DFT results

crystal; symmetry; case; theory; result; observed
ordered Ge1.5Si1.5N4; Pm, #6; -; PBE; "lattice constant a 7.905 Å; lattice constant b 3.026 Å; lattice constant c 7.909 Å"; -
LuRu2Si2; I4/mmm; -; PBE; "lattice constant a 4.158 Å; lattice constant c 9.473 Å"; a = 4.131, c = 9.411 Å (diffraction)
TaWSi4; Cmmm, #65; -; r²SCAN; "lattice constant a 4.586 Å; lattice constant b 7.957 Å; lattice constant c 4.582 Å"; -
HfZrNbTe6; -; sheet; PBEsol; "lattice constant a 3.787 Å; lattice constant b 19.62 Å; height between the outermost atoms 3.678 Å"; -